DFT results

MACE-MPA-0 (machine-learned potential) run on Ti5Ru (Cmmm, orthorhombic) finished: frequency of the lowest Γ-point optical mode (negative values denote imaginary frequencies) = 108.8 cm⁻¹
TASK run on Al3As2Sb (P31m, trigonal) finished: harmonic average of the effective mass of holes over crystal directions = 0.331 m0
HSE06+D3 run on SnO2 (Ibam), at 6 GPa finished: theoretical smallest valence-to-conduction band gap at the same k-point = 2.435 eV [observed: SnO2 (rutile, P42/mnm) at ambient pressure: band gap 3.7 eV (0 K)]
TM run on PtMn (P4/mmm) finished: theoretical band gap = 0.00 eV [observed: band gap 0 eV (metallic, no gap)]
DFT-PBEsol run on rock salt stannous telluride finished: lattice parameter along the a axis = 6.280 Å, crystallographic density Dx = 6.606 g/cm3, mean nearest-neighbor separation = 3.140 Å, Sn–neighbour distance averaged over the 6 closest atoms = 3.140 Å [observed: a = 6.327 Å (NaCl type, 300 K, Sn-saturated), density 6.45 g/cm³ (298 K)]
r2SCAN-L run on MgAuZn2 (I4/mmm, tetragonal) finished: volume = 15.9 Å^3/atom
PBEsol+D3(BJ) run on Na3AuO (Pm-3m), +2% biaxial strain in the (001) plane finished: strain energy per atom = 3.918 meV per atom, average of the two in-plane principal stresses (tension taken as positive) = 1.722 GPa
DFT-PBEsol run on wurtzite gallium mononitride (P63mc, hexagonal), +4.5% shear strain between [0001] and [1-100] finished: strain energy per atom = 6.611 meV per atom, shear component of the stress tensor = 4.137 GPa
DFT-PBEsol run on Ta5Nb3Pt2 (Amm2, orthorhombic) finished: polycrystalline P-wave velocity = 4.353 km/s, shear sound speed (polycrystalline) = 1.921 km/s, Debye temperature (elastic) = 250.9 K
DFT-r2SCAN run on L10 manganese aluminum, -2.4% biaxial strain in the (110) plane, other dimensions held finished: frequency of the lowest Γ-point optical mode (negative values denote imaginary frequencies) = 289.8 cm⁻¹
DFT-PBEsol run on GaBP2 (R3m, rhombohedral), +1% biaxial strain in the (10-10) plane finished: strain energy per atom = 2.402 meV per atom, average of the two in-plane principal stresses (tension taken as positive) = 2.617 GPa
DFT-PBEsol run on YCuMnGe2 (I-4m2) finished: net magnetization = 0.62 Bohr magnetons per atom
DFT-HSE06 run on Sc2SSe2 (C2/m, monoclinic) finished: theoretical band gap = 1.52 eV
HSEsol run on In3GaPSb3 (R3m, rhombohedral), at 0.5 GPa finished: theoretical band gap = 0.00 eV
PET-OMAD-S+D3(BJ) (machine-learned potential) run on tetragonal strontium hafnium oxide (I4/mcm, tetragonal), +3% biaxial strain in the (001) plane, other dimensions held finished: strain energy per atom = 24.80 meV per atom, average of the two in-plane principal stresses (tension taken as positive) = 9.437 GPa
SCAN+rVV10 run on monoclinic magnesium wolframate, +2% biaxial strain in the (001) plane, other dimensions held finished: theoretical band gap = 3.69 eV [observed: unstrained MgWO4 (wolframite, P2/c): band gap 4.06 eV (direct, optical absorption)]
DFT-HSE06 run on MgScCu2 (Fm-3m) finished: average DOS within approximately ±0.2 eV of the Fermi level = 0.561 states/eV per atom, mean Fermi speed = 6.027 10⁵ m/s, polycrystalline shear modulus in the Voigt-Reuss-Hill approximation = 35.93 GPa, Young's modulus (Voigt–Reuss–Hill average) = 93.53 GPa, C11 = 110.6 GPa, C12 = 62.40 GPa
vdW-DF2 run on TaMoCo2 (Cmmm) finished: average DOS within approximately ±0.2 eV of the Fermi level = 1.084 states/eV per atom, mean Fermi speed = 3.605 10⁵ m/s, Drude ħω_p (rms average over x, y and z) = 5.836 eV, ρ0λ averaged over transport directions = 6.420 10⁻¹⁶ Ω m²
DD-PBE0 run on AlBNP (P3m1), -3% uniaxial strain along [1-100] finished: theoretical band gap = 1.73 eV
DFT-HSE06 run on Sc3ZrSb2 (P-4m2, tetragonal) finished: theoretical band gap = 0.00 eV
MACE-MPA-0 (machine-learned potential) run on CoNi2Ga (P4/mmm, tetragonal) finished: volume = 11.5 Å^3/atom
r2SCAN+rVV10+SOC run on Ti2S2SeTe (P3m1, trigonal) finished: ΔHf = -1.32 eV atom⁻¹
DFT-PBEsol run on Ba3SrAu2O4Br2 (Cm, monoclinic), on the lattice of Ba3SrAu2O4I2 (remark: without LO-TO splitting) finished: highest phonon wavenumber at q = 0 (without LO–TO splitting) = 572 cm⁻¹
DFT-PBEsol run on Al3BP3As (Pmm2) (remark: doubtful) finished: harmonic average of the effective mass of holes over crystal directions = 0.454 m0